First-principles data

Compound	Space group	Theory	Atomic volume [Å3/atom]	lab value
Fe6NiGe	C2/m	r²SCAN	11.9	-
Cs3RbK2As2	P3m1	r²SCAN+rVV10	42.1	-
Sc5Pt	C2/m	r²SCAN	22.5	-
Sc3Rh2Pt	P4/mmm	r²SCAN	16.9	-
ZnIn2Ga2	R-3m	r²SCAN	21.1	-
VS2Br2	P-1	r²SCAN+rVV10	23.3	-
Ba2LaPtO6	Fm-3m	r²SCAN	15.8	-
C9H19Cl2N3O5Pt	P-1	r²SCAN+rVV10	9.4	-
Ba5IrBi2	Pnma	r²SCAN+rVV10	39.2	-
SmPdSn	Pnma	r²SCAN	22.9	volume 22.48 Å³/atom (diffraction)
Na4TmSc3Se8	R-3m	r²SCAN	23.4	-
KBeMnS3	Cmcm	r²SCAN	20.4	-